| Compound | Symmetry | System | Method | Remark | Result | measured |
|---|---|---|---|---|---|---|
| monoclinic MnFe2Ni3 | P2/m | -2.25% equibiaxial strain in (001) | LDA | - | density of electronic states g(E) within roughly 0.2 eV on either side of the Fermi level 1.235 states/eV per atom; electron spin polarization in an energy window around E_F 17.56 %; maximum local spin moment 2.166 Bohr magnetons | - |
| orthorhombic MnFePtNi | Pmmm | +2% equibiaxial strain in (100) | PBE | not the ground state | density of electronic states g(E) within roughly 0.2 eV on either side of the Fermi level 1.111 states/eV per atom; electron spin polarization in an energy window around E_F 21.32 %; maximum local spin moment 2.740 Bohr magnetons | - |
| alpha-Sn | Fd-3m | - | LDA | - | density of electronic states g(E) within roughly 0.2 eV on either side of the Fermi level 0.029 states/eV per atom; G_VRH 27.51 GPa; polycrystalline Young's modulus (Hill) 68.73 GPa; elastic stiffness coefficient c11 72.11 GPa; elastic stiffness coefficient c12 32.40 GPa; elastic stiffness coefficient c44 34.23 GPa | C11 69 GPa (gray tin, 300 K), C12 29 GPa (diamond), C44 36.2 GPa (gray tin, 300 K); Sn (I41/amd): shear modulus 20 GPa, Young's modulus 45 GPa (293 K) |
| monoclinic ordered PdGe0.25Si0.75 | Pm | - | revPBE | - | density of electronic states g(E) within roughly 0.2 eV on either side of the Fermi level 0.280 states/eV per atom | - |
| hexagonal WP | P-6m2 | - | revPBE | - | density of electronic states g(E) within roughly 0.2 eV on either side of the Fermi level 0.405 states/eV per atom; average Fermi velocity 6.496 10⁵ m/s | - |
| W2Mo | Cmme | +3.6% biaxial strain in the (001) plane, other dimensions held | LDA | - | density of electronic states g(E) within roughly 0.2 eV on either side of the Fermi level 0.530 states/eV per atom; strain-induced change in total energy 81.49 meV per atom; half-trace of the in-plane stress tensor (compression negative) 22.00 GPa | - |
| hexagonal Be5Hf | P6/mmm | - | PBEsol | - | density of electronic states g(E) within roughly 0.2 eV on either side of the Fermi level 0.224 states/eV per atom | - |
| trigonal HfWN2 | P3m1 | - | LDA | - | density of electronic states g(E) within roughly 0.2 eV on either side of the Fermi level 0.259 states/eV per atom; average Fermi velocity 2.235 10⁵ m/s | - |
| hexagonal Ti4CrAlN2 | P-6m2 | uniaxial strain ∥ [0001]: +0.5% | PBEsol | - | density of electronic states g(E) within roughly 0.2 eV on either side of the Fermi level 0.696 states/eV per atom; electron spin polarization in an energy window around E_F -5.04 %; maximum local spin moment 2.145 Bohr magnetons; strain-induced change in total energy 0.258 meV per atom; uniaxial stress σ (positive in tension) 1.405 GPa | - |
| hexagonal LaPd5 | P6/mmm | +1.5% equibiaxial strain in (0001) | PBE | - | density of electronic states g(E) within roughly 0.2 eV on either side of the Fermi level 0.876 states/eV per atom; half-trace of the in-plane stress tensor (compression negative) 2.814 GPa | - |
| orthorhombic ordered Ga1.5Al0.5NAs | Cmm2 | -2% equibiaxial strain in (001) | PBEsol | - | density of electronic states g(E) within roughly 0.2 eV on either side of the Fermi level 0.168 states/eV per atom; strain-induced change in total energy 5.567 meV per atom; half-trace of the in-plane stress tensor (compression negative) -2.937 GPa | - |
| CoNiAl2 | Cmcm | -1% biaxial strain in the (001) plane | PBE | - | density of electronic states g(E) within roughly 0.2 eV on either side of the Fermi level 0.676 states/eV per atom; electron spin polarization in an energy window around E_F -7.55 %; maximum local spin moment 0.221 Bohr magnetons; strain-induced change in total energy 2.654 meV per atom; half-trace of the in-plane stress tensor (compression negative) -3.503 GPa | - |
| cubic Pt2Si | Fm-3m | - | r2SCAN | - | density of electronic states g(E) within roughly 0.2 eV on either side of the Fermi level 0.536 states/eV per atom; average Fermi velocity 5.331 10⁵ m/s | - |
| trigonal WSnSe2Te2 | P3m1 | - | PBEsol | - | density of electronic states g(E) within roughly 0.2 eV on either side of the Fermi level 0.355 states/eV per atom | - |
| orthorhombic PtCuAsS2 | Cmc2_1 | - | optB86b-vdW | doubtful | density of electronic states g(E) within roughly 0.2 eV on either side of the Fermi level 0.101 states/eV per atom | - |
| rhombohedral LiTiO2 | R-3m | in the unit cell of LiAlO2 | WC | - | density of electronic states g(E) within roughly 0.2 eV on either side of the Fermi level 0.339 states/eV per atom; average Fermi velocity 4.442 10⁵ m/s | - |
| tetragonal HfTa2C3 | I4/mmm | uniaxial strain ∥ [100]: -0.8% | WC | - | density of electronic states g(E) within roughly 0.2 eV on either side of the Fermi level 0.283 states/eV per atom | - |
| rhombohedral VWCO | R3m | - | r2SCAN+rVV10 | - | density of electronic states g(E) within roughly 0.2 eV on either side of the Fermi level 0.439 states/eV per atom; average Fermi velocity 4.516 10⁵ m/s | - |
| hexagonal Hf3C2 | P6_3/mmc | in the unit cell of Ti3C2 | PBE | - | density of electronic states g(E) within roughly 0.2 eV on either side of the Fermi level 0.154 states/eV per atom | - |
| monoclinic TiIrCo2Si4 | Pm | pressurized to 8 GPa | PBE | - | density of electronic states g(E) within roughly 0.2 eV on either side of the Fermi level 0.677 states/eV per atom | - |
| trigonal WSnSe4 | P3m1 | - | r2SCAN+rVV10 | - | density of electronic states g(E) within roughly 0.2 eV on either side of the Fermi level 0.246 states/eV per atom | - |
| ThCu2H2 | P6/mmm | - | optB86b-vdW | - | density of electronic states g(E) within roughly 0.2 eV on either side of the Fermi level 0.493 states/eV per atom | - |
| monoclinic TaNb2C3 | Cm | - | PBEsol | - | density of electronic states g(E) within roughly 0.2 eV on either side of the Fermi level 0.807 states/eV per atom | - |
| NaCl-type HgSe | - | - | PBEsol | - | density of electronic states g(E) within roughly 0.2 eV on either side of the Fermi level 0.509 states/eV per atom; average Fermi velocity 6.925 10⁵ m/s; G_VRH 22.36 GPa; polycrystalline Young's modulus (Hill) 60.88 GPa; elastic stiffness coefficient c11 109.2 GPa; elastic stiffness coefficient c12 54.97 GPa | HgSe (F-43m): shear modulus 14.8 GPa (isotropic average of measured elastic constants) |
| monoclinic Pt3PdGe2Si2 | Pm | uniaxial strain ∥ [100]: -1.6% | r2SCAN | - | density of electronic states g(E) within roughly 0.2 eV on either side of the Fermi level 0.235 states/eV per atom; strain-induced change in total energy 2.162 meV per atom; uniaxial stress σ (positive in tension) -2.850 GPa | - |
| tetragonal HfVO4 | I-4m2 | - | PBE | - | density of electronic states g(E) within roughly 0.2 eV on either side of the Fermi level 0.582 states/eV per atom; electron spin polarization in an energy window around E_F 98.58 %; maximum local spin moment 1.030 Bohr magnetons | - |
| Sr2RuO2S2 | I4/mmm | - | WC | - | density of electronic states g(E) within roughly 0.2 eV on either side of the Fermi level 0.507 states/eV per atom; electron spin polarization in an energy window around E_F -34.23 %; maximum local spin moment 1.183 Bohr magnetons | - |
| hexagonal InBi5 | P-62m | - | PBE | doubtful | density of electronic states g(E) within roughly 0.2 eV on either side of the Fermi level 0.614 states/eV per atom | - |
| rhombohedral Ge2Si3C3Sn2 | R3m | - | PBEsol | doubtful: the k-mesh, or the interpolation on it, may be too coarse | density of electronic states g(E) within roughly 0.2 eV on either side of the Fermi level 0.082 states/eV per atom | - |
| hexagonal Ni2Si | - | - | LDA | - | density of electronic states g(E) within roughly 0.2 eV on either side of the Fermi level 0.536 states/eV per atom | - |
| monoclinic NbTe2 | C2/m | +0.8% equibiaxial strain in (001) | r2SCAN+D3(BJ) | - | density of electronic states g(E) within roughly 0.2 eV on either side of the Fermi level 0.395 states/eV per atom; strain-induced change in total energy 0.842 meV per atom; half-trace of the in-plane stress tensor (compression negative) 0.757 GPa | - |
| rocksalt VC | Fm-3m | -2% equibiaxial strain in (001) | r2SCAN | - | density of electronic states g(E) within roughly 0.2 eV on either side of the Fermi level 0.518 states/eV per atom; average Fermi velocity 5.050 10⁵ m/s; strain-induced change in total energy 18.18 meV per atom; half-trace of the in-plane stress tensor (compression negative) -16.99 GPa | - |